Relaxed structures from a DFT study of Cu on Sb's site in Sb2Se3 (Pnma)

They can include metastable forms and reference structures, such as a clean host or a free molecule. Learned potentials proposed many of the starting structures, and made any amorphous part.

A periodic cell (1 Cu, 23 Sb and 36 Se atoms, net moment 2 μB), relaxed in DD-RSH-CAM with forces of up to 0.11 eV/Å left:
60
Lattice="0 0 -11.609 0 -11.9659 0 -12.0115 0 0" pbc="T T T"
Sb -4.308 -9.022 -11.334
Sb -4.284 -0.932 -11.342
Sb -4.311 -4.976 -11.062
Se -10.491 -5.025 -10.95
Se -10.438 -8.983 -10.942
Se -10.459 -1.068 -10.933
Se -6.707 -9.169 -10.356
Se -6.663 -0.821 -10.317
Se -6.656 -4.98 -10.017
Sb -11.603 -10.998 -9.608
Sb -11.653 -7.015 -9.614
Sb -11.668 -3.029 -9.61
Se -3.492 -10.948 -9.466
Se -3.513 -7.025 -9.378
Se -3.52 -2.972 -9.363
Se -9.489 -10.98 -7.997
Se -9.523 -6.999 -8.016
Se -9.53 -3.013 -8.017
Sb -5.565 -10.948 -7.792
Sb -5.642 -6.976 -7.813
Sb -5.658 -2.976 -7.823
Se -0.639 -8.987 -7.258
Se -0.638 -0.989 -7.268
Se -0.632 -4.99 -7.249
Se -4.452 -0.977 -6.453
Se -4.454 -8.957 -6.428
Se -4.574 -4.979 -6.443
Sb -10.283 -8.989 -6.222
Sb -10.274 -5.013 -6.224
Sb -10.28 -1.032 -6.232
Sb -1.724 -2.974 -5.352
Sb -1.722 -10.959 -5.338
Sb -1.73 -6.985 -5.35
Se -7.555 -10.982 -5.13
Se -7.589 -7.029 -5.113
Se -7.592 -2.934 -5.1
Se -11.369 -10.975 -4.291
Se -11.378 -6.977 -4.309
Se -11.37 -3.009 -4.319
Sb -6.43 -8.996 -3.739
Sb -6.518 -4.987 -3.747
Sb -6.441 -0.969 -3.716
Se -2.497 -4.975 -3.566
Se -2.468 -8.961 -3.547
Se -2.461 -1.003 -3.549
Se -8.593 -4.974 -2.176
Se -8.453 -9.149 -2.043
Sb -0.315 -8.937 -1.999
Sb -0.374 -4.963 -1.973
Sb -0.316 -0.99 -1.986
Se -8.447 -0.799 -2.008
Se -4.996 -10.964 -1.652
Se -5.392 -6.963 -1.503
Se -5.39 -3.012 -1.491
Se -1.404 -10.937 -0.598
Se -1.517 -6.957 -0.624
Se -1.522 -2.957 -0.617
Cu -7.333 -10.962 -0.546
Sb -7.751 -7.107 -0.406
Sb -7.746 -2.887 -0.392

A periodic cell (24 Sb and 36 Se atoms), relaxed in HSE06 with forces of up to 0.12 eV/Å left:
60
Lattice="0 0 -11.609 0 -11.9659 0 -12.0115 0 0" pbc="T T T"
Sb -4.279 -8.953 -11.206
Sb -4.288 -4.975 -11.223
Sb -4.282 -0.984 -11.205
Se -10.487 -9.008 -10.98
Se -10.484 -5.029 -10.98
Se -10.489 -1.033 -10.977
Se -6.632 -8.984 -10.155
Se -6.633 -4.988 -10.155
Se -6.632 -1 -10.15
Sb -11.642 -10.999 -9.636
Sb -11.638 -7.013 -9.627
Sb -11.633 -3.028 -9.629
Se -3.485 -10.963 -9.418
Se -3.484 -6.979 -9.422
Se -3.484 -2.986 -9.426
Se -9.533 -10.984 -8.047
Se -9.527 -6.997 -8.049
Se -9.542 -3.007 -8.045
Sb -5.599 -10.947 -7.836
Sb -5.605 -6.957 -7.84
Sb -5.599 -2.965 -7.843
Se -0.644 -8.97 -7.301
Se -0.646 -4.989 -7.296
Se -0.642 -0.999 -7.305
Se -4.481 -8.946 -6.469
Se -4.477 -4.965 -6.477
Se -4.483 -0.975 -6.466
Sb -10.301 -8.998 -6.256
Sb -10.3 -5.01 -6.258
Sb -10.303 -1.017 -6.259
Sb -1.752 -10.943 -5.395
Sb -1.743 -6.951 -5.417
Sb -1.749 -2.954 -5.397
Se -7.558 -11.006 -5.195
Se -7.557 -7.017 -5.197
Se -7.558 -3.03 -5.197
Se -11.405 -10.968 -4.36
Se -11.407 -6.981 -4.356
Se -11.403 -2.998 -4.359
Sb -6.428 -9.014 -3.842
Sb -6.43 -5.02 -3.848
Sb -6.43 -1.032 -3.835
Se -2.507 -8.961 -3.614
Se -2.51 -4.973 -3.616
Se -2.506 -0.978 -3.602
Se -8.537 -8.982 -2.243
Se -8.536 -5.003 -2.243
Se -8.544 -1.016 -2.245
Sb -0.398 -8.945 -2.031
Sb -0.399 -4.953 -2.039
Sb -0.396 -0.968 -2.004
Se -5.393 -10.976 -1.522
Se -5.39 -6.986 -1.509
Se -5.391 -2.998 -1.512
Se -1.548 -10.932 -0.667
Se -1.537 -6.947 -0.676
Se -1.546 -2.964 -0.667
Sb -7.741 -10.991 -0.465
Sb -7.74 -7.001 -0.452
Sb -7.746 -3.016 -0.459

A periodic cell (24 Sb and 36 Se atoms), relaxed in DD-RSH-CAM with forces of up to 0.11 eV/Å left:
60
Lattice="0 0 -11.609 0 -11.9659 0 -12.0115 0 0" pbc="T T T"
Sb -4.276 -8.952 -11.208
Sb -4.284 -4.977 -11.221
Sb -4.279 -0.984 -11.208
Se -10.495 -9.016 -10.988
Se -10.489 -5.027 -10.988
Se -10.498 -1.039 -10.993
Se -6.636 -8.986 -10.148
Se -6.637 -4.987 -10.149
Se -6.637 -1.001 -10.143
Sb -11.652 -11.003 -9.633
Sb -11.65 -7.014 -9.636
Sb -11.651 -3.029 -9.631
Se -3.481 -10.964 -9.415
Se -3.48 -6.98 -9.414
Se -3.484 -2.989 -9.42
Se -9.527 -7.001 -8.051
Se -9.544 -10.986 -8.049
Se -9.533 -3.006 -8.044
Sb -5.609 -10.947 -7.834
Sb -5.616 -6.956 -7.835
Sb -5.611 -2.966 -7.838
Se -0.647 -8.974 -7.308
Se -0.651 -4.989 -7.303
Se -0.646 -1 -7.311
Se -4.483 -8.946 -6.463
Se -4.479 -4.962 -6.468
Se -4.484 -0.974 -6.459
Sb -10.298 -8.997 -6.252
Sb -10.298 -5.011 -6.257
Sb -10.297 -1.018 -6.253
Sb -1.755 -10.947 -5.398
Sb -1.746 -6.957 -5.414
Sb -1.753 -2.959 -5.398
Se -7.559 -11.01 -5.204
Se -7.56 -7.02 -5.206
Se -7.562 -3.031 -5.205
Se -11.404 -10.975 -4.352
Se -11.402 -6.983 -4.354
Se -11.402 -2.997 -4.352
Sb -6.424 -5.021 -3.85
Sb -6.423 -9.016 -3.844
Sb -6.422 -1.033 -3.836
Se -2.516 -8.964 -3.612
Se -2.518 -4.974 -3.614
Se -2.517 -0.981 -3.604
Se -8.553 -1.017 -2.25
Se -8.544 -8.983 -2.245
Se -8.544 -5.003 -2.247
Sb -0.39 -8.943 -2.033
Sb -0.392 -4.956 -2.04
Sb -0.395 -0.967 -2.005
Se -5.395 -10.974 -1.524
Se -5.393 -6.987 -1.515
Se -5.393 -3 -1.516
Se -1.543 -10.933 -0.663
Se -1.536 -6.947 -0.669
Se -1.544 -2.962 -0.667
Sb -7.752 -10.993 -0.463
Sb -7.754 -3.015 -0.457
Sb -7.749 -7 -0.448

A periodic cell (1 Cu, 23 Sb and 36 Se atoms, charge +1, net moment 1 μB), relaxed in HSE06 with forces of up to 0.12 eV/Å left:
60
Lattice="0 0 -11.609 0 -11.9659 0 -12.0115 0 0" pbc="T T T"
Sb -4.32 -4.911 -11.272
Sb -4.155 -8.85 -11.105
Se -10.43 -8.986 -11.02
Se -10.482 -4.981 -10.992
Se -10.488 -1.013 -10.975
Sb -4.382 -0.955 -11.031
Se -6.796 -0.919 -10.157
Se -6.633 -5.012 -10.068
Se -6.504 -8.935 -9.988
Sb -11.608 -10.963 -9.653
Sb -11.589 -6.999 -9.662
Sb -11.651 -2.996 -9.634
Se -3.609 -2.859 -9.383
Se -3.513 -10.982 -9.316
Se -3.421 -6.911 -9.339
Se -9.529 -10.953 -8.033
Se -9.506 -6.964 -8.037
Sb -5.677 -6.857 -8.014
Se -9.539 -2.975 -8.038
Sb -5.69 -11.048 -7.832
Sb -5.693 -2.937 -7.665
Se -0.65 -8.94 -7.309
Se -0.642 -4.965 -7.296
Se -0.635 -0.962 -7.298
Se -4.5 -8.972 -6.546
Se -4.484 -4.894 -6.497
Se -4.528 -0.952 -6.377
Sb -10.317 -8.967 -6.26
Sb -10.306 -4.961 -6.254
Sb -10.303 -0.995 -6.261
Sb -1.722 -10.939 -5.387
Sb -1.727 -6.939 -5.409
Sb -1.738 -2.96 -5.396
Se -7.567 -10.98 -5.158
Se -7.618 -7.062 -5.106
Se -7.54 -3.007 -5.135
Sb -6.05 -8.996 -4.362
Se -11.386 -10.946 -4.341
Se -11.408 -6.945 -4.348
Se -11.397 -2.968 -4.347
Sb -6.439 -5.025 -3.778
Sb -6.462 -0.994 -3.741
Se -2.502 -8.931 -3.619
Se -2.524 -4.949 -3.616
Se -2.509 -0.956 -3.609
Se -8.55 -5.106 -2.235
Se -8.617 -1.059 -2.192
Sb -0.419 -8.919 -2.003
Sb -0.423 -4.913 -2.024
Sb -0.415 -0.938 -2.001
Se -7.736 -9.623 -1.669
Se -5.606 -10.612 -1.559
Se -5.449 -3.041 -1.476
Se -5.298 -6.954 -1.356
Se -1.575 -10.898 -0.664
Se -1.571 -2.926 -0.651
Se -1.551 -6.915 -0.649
Sb -7.902 -3.102 -0.624
Cu -7.608 -11.615 -0.37
Sb -7.566 -7.181 -0.141

A periodic cell (1 Cu, 23 Sb and 36 Se atoms, charge -1, net moment 1 μB), relaxed in HSE06:
60
Lattice="0 0 -11.609 0 -11.9659 0 -12.0115 0 0" pbc="T T T"
Sb -4.3 -0.864 -11.398
Sb -4.268 -8.976 -11.3
Sb -4.257 -4.904 -11.055
Se -10.463 -9.004 -10.929
Se -10.494 -5.029 -10.93
Se -10.491 -1.069 -10.918
Se -6.732 -0.701 -10.527
Se -6.556 -8.961 -10.117
Se -6.619 -4.974 -10.058
Sb -11.633 -11.011 -9.611
Sb -11.653 -7.026 -9.618
Sb -11.681 -3.038 -9.603
Se -3.488 -10.99 -9.469
Se -3.425 -6.89 -9.353
Se -3.551 -2.889 -9.387
Se -9.529 -10.989 -8.004
Se -9.545 -7 -8.003
Se -9.564 -3.014 -8.008
Sb -5.602 -6.973 -7.938
Sb -5.557 -10.945 -7.827
Sb -5.614 -2.955 -7.76
Se -0.647 -8.985 -7.253
Se -0.646 -0.997 -7.26
Se -0.645 -4.995 -7.248
Se -4.471 -8.971 -6.484
Se -4.571 -4.909 -6.414
Se -4.475 -0.951 -6.401
Sb -10.291 -9.003 -6.227
Sb -10.299 -5.012 -6.213
Sb -10.298 -1.026 -6.225
Sb -1.743 -10.961 -5.355
Sb -1.749 -6.976 -5.374
Sb -1.756 -2.988 -5.361
Se -7.577 -10.985 -5.152
Se -7.621 -7.075 -5.094
Se -7.604 -2.994 -5.136
Se -11.397 -10.98 -4.306
Se -11.408 -6.984 -4.332
Se -11.405 -2.999 -4.32
Sb -6.437 -9.021 -3.753
Sb -6.51 -5.037 -3.764
Sb -6.527 -1.024 -3.755
Se -2.468 -8.96 -3.563
Se -2.503 -4.982 -3.57
Se -2.477 -0.995 -3.556
Se -8.577 -5.032 -2.171
Se -8.611 -0.944 -2.129
Se -8.37 -9.263 -1.975
Sb -0.337 -8.935 -2
Sb -0.38 -4.96 -1.99
Sb -0.337 -0.984 -2.009
Se -5.113 -10.868 -1.541
Se -5.388 -6.975 -1.488
Se -5.439 -2.998 -1.527
Cu -7.394 -11.159 -0.769
Se -1.438 -10.935 -0.632
Se -1.518 -6.954 -0.645
Se -1.524 -2.964 -0.647
Sb -7.788 -2.913 -0.466
Sb -7.694 -7.113 -0.361

A periodic cell (1 Cu, 23 Sb and 36 Se atoms, charge -2), relaxed in HSE06:
60
Lattice="0 0 -11.609 0 -11.9659 0 -12.0115 0 0" pbc="T T T"
Sb -4.344 -9.028 -11.33
Sb -4.335 -0.879 -11.34
Sb -4.179 -4.942 -10.985
Se -10.475 -9.01 -10.917
Se -10.493 -5.043 -10.922
Se -10.493 -1.082 -10.909
Se -6.601 -0.934 -10.16
Se -6.577 -8.954 -10.09
Se -6.553 -4.96 -10.032
Sb -11.647 -11.022 -9.614
Sb -11.67 -7.038 -9.612
Sb -11.683 -3.05 -9.602
Se -3.45 -10.956 -9.454
Se -3.368 -6.91 -9.329
Se -3.404 -2.974 -9.326
Se -9.541 -11 -8.004
Se -9.555 -7.011 -8.005
Se -9.563 -3.031 -8.006
Sb -5.536 -10.923 -7.874
Sb -5.535 -6.963 -7.881
Sb -5.55 -2.94 -7.829
Se -0.65 -9 -7.255
Se -0.648 -1.008 -7.264
Se -0.645 -5.005 -7.238
Se -4.468 -8.967 -6.431
Se -4.524 -4.927 -6.363
Se -4.476 -0.929 -6.415
Sb -10.295 -9.024 -6.224
Sb -10.294 -5.034 -6.205
Sb -10.3 -1.042 -6.224
Sb -1.761 -10.972 -5.351
Sb -1.759 -6.983 -5.372
Sb -1.762 -3.004 -5.379
Se -7.58 -6.99 -5.185
Se -7.592 -2.998 -5.162
Se -7.643 -10.978 -5.149
Se -11.401 -10.989 -4.316
Se -11.406 -7.001 -4.325
Se -11.406 -3.01 -4.329
Sb -6.564 -8.972 -3.752
Sb -6.482 -5.002 -3.789
Sb -6.569 -1.014 -3.741
Se -2.475 -8.973 -3.559
Se -2.477 -4.989 -3.57
Se -2.477 -1.01 -3.56
Se -8.545 -4.982 -2.151
Se -8.607 -8.979 -2.113
Se -8.613 -0.963 -2.1
Sb -0.33 -8.95 -2.006
Sb -0.348 -4.972 -1.993
Sb -0.335 -0.996 -2.011
Se -5.134 -10.925 -1.503
Se -5.408 -6.986 -1.509
Se -5.414 -2.949 -1.501
Cu -7.497 -10.959 -1.309
Se -1.503 -6.962 -0.658
Se -1.51 -2.98 -0.656
Se -1.438 -10.952 -0.636
Sb -7.732 -7.04 -0.421
Sb -7.71 -2.853 -0.361

A periodic cell (1 Cu, 23 Sb and 36 Se atoms, charge -4), relaxed in HSE06 with forces of up to 0.10 eV/Å left:
60
Lattice="0 0 -11.609 0 -11.9659 0 -12.0115 0 0" pbc="T T T"
Sb -4.408 -8.985 -11.344
Sb -4.312 -0.871 -11.249
Se -10.488 -5.083 -11.095
Se -10.368 -0.998 -11.073
Se -10.459 -8.914 -11.029
Sb -4.232 -4.959 -10.947
Se -6.636 -0.912 -10.169
Sb -0.245 -2.474 -10.101
Sb -0.263 -11.486 -10.043
Se -6.616 -8.976 -10.046
Se -6.601 -4.966 -9.962
Sb -11.694 -6.989 -9.926
Se -3.498 -10.972 -9.401
Se -3.388 -6.911 -9.293
Se -3.471 -2.956 -9.288
Se -9.564 -11.006 -8.065
Se -9.544 -6.971 -8.088
Se -9.593 -2.981 -8.072
Sb -5.557 -6.959 -7.854
Sb -5.587 -10.926 -7.771
Sb -5.626 -2.959 -7.748
Se -0.662 -8.966 -7.17
Se -0.662 -4.965 -7.141
Se -0.628 -0.994 -7.067
Sb -10.221 -9.046 -6.403
Se -4.433 -8.967 -6.43
Sb -10.217 -4.963 -6.397
Se -4.525 -4.924 -6.354
Sb -10.138 -1.014 -6.371
Se -4.464 -0.949 -6.384
Sb -1.692 -10.894 -5.348
Sb -1.711 -3.034 -5.344
Sb -1.689 -6.955 -5.245
Se -7.54 -10.989 -5.08
Se -7.525 -7.018 -5.121
Se -7.518 -3.026 -5.099
Se -11.373 -10.936 -4.205
Se -11.366 -6.961 -4.181
Se -11.402 -2.997 -4.185
Sb -6.469 -8.962 -3.675
Sb -6.416 -5.04 -3.716
Sb -6.457 -1.044 -3.731
Se -2.454 -8.95 -3.457
Se -2.483 -4.975 -3.46
Se -2.482 -0.978 -3.543
Sb -0.208 -0.989 -2.334
Se -8.572 -9.033 -2.098
Se -8.515 -5.012 -2.142
Se -8.547 -0.983 -2.123
Sb -0.221 -8.884 -1.957
Sb -0.235 -5.021 -1.966
Se -5.084 -10.927 -1.485
Se -5.387 -2.98 -1.461
Se -5.46 -6.995 -1.434
Cu -7.43 -10.995 -1.277
Se -1.551 -2.911 -0.757
Se -1.499 -10.978 -0.725
Se -1.524 -6.957 -0.624
Sb -7.905 -7.095 -0.355
Sb -7.696 -2.858 -0.341
